First-principles data

CrReO3F2 [P21/m, monoclinic] by r2SCAN => largest on-site spin moment 3.610 Bohr magnetons
NbMoN2 [P-3m1] by PBE => electronic density of states near the Fermi level (within about 0.2 eV) 0.412 states/eV per atom, ⟨v_F⟩ 5.867 10⁵ m/s, Voigt–Reuss–Hill shear modulus 207.0 GPa, Young's modulus (Voigt–Reuss–Hill average) 512.8 GPa, elastic stiffness constant C11 519.7 GPa, elastic stiffness constant C12 213.7 GPa
cadmium zinc sulfide (Cd3Zn5S8) [P3m1, trigonal] by PBE => electron band mass 0.16 m_0
LiWO3 [Pm-3m] by PET-MAD-S 1.6 (machine-learned potential) => mean atomic volume 11.5 Å3/atom
vanadium germanide (VGe3) [Pm-3n, cubic] by PBEsol => mean atomic volume 15.8 Å3/atom
CaTiO3 [P4mm] by r2SCAN => theoretical VBM–CBM gap 2.62 eV; vs measured: CaTiO3 (Pnma): band gap 3.4 eV
lutetium platinum nickel silicide (LuPtNiSi2) [I4mm, tetragonal] by MACE-MPA-0 (machine-learned potential) => elastic stiffness constant C44 59.53 GPa
CdMn3Te4 [P-3m1] by PBE => formation energy from the elements -0.12 eV/atom
SnSi3O8 [P2/m, monoclinic], +0.75% uniaxial strain along [001] by PBEsol => theoretical E_g^dir 2.946 eV
Mo3Nb3CN5 [P3m1, trigonal] by MACE-MPA-0 (machine-learned potential) (remark: doubtful: it relaxed to a cell whose proportions differ from the given one's by over 8%) => formation energy from the elements -0.52 eV/atom
ferrous chloride, two-dimensional crystal by LDA => electron work function 5.68 eV
dolomite-type BaB2TiO6, +1% uniaxial strain along [0001] by PBEsol => mean atomic volume 12.0 Å3/atom; vs measured: unstrained BaB2TiO6 (R-3): volume 11.92 Å³/atom (diffraction)
Pb2SbNbO6 [Pmm2] by vdW-DF-cx => direction-averaged hole mass m_h (harmonic mean) 1.338 m_0
Al2In5SbAs6 [Imm2, orthorhombic] by PBEsol => formation energy from the elements -0.22 eV/atom
CsRbF2 [P4/mmm] by PBEsol => electron band mass 0.44 m_0
TiTaO4 [Cmmm] by PBEsol => electronic density of states near the Fermi level (within about 0.2 eV) 0.538 states/eV per atom, electron spin polarization in an energy window around E_F 37.80 %, largest on-site spin moment 0.394 Bohr magnetons